DFT results

- S2 W1 [#194], nanosheet, thickness of 5 layers: HSE03 electron affinity 3.98 eV [experiment: S2 W1 (R3m): electron affinity 3.62 eV (film, 1 layer, inverse photoemission with UPS)]
- Ga1 Sb1, neutral V_Sb defect, supercell of 32 atoms, under antimony-rich conditions: PBE (remark: doubtful: it includes the strain energy of another functional's geometry) defect formation energy 2.40 eV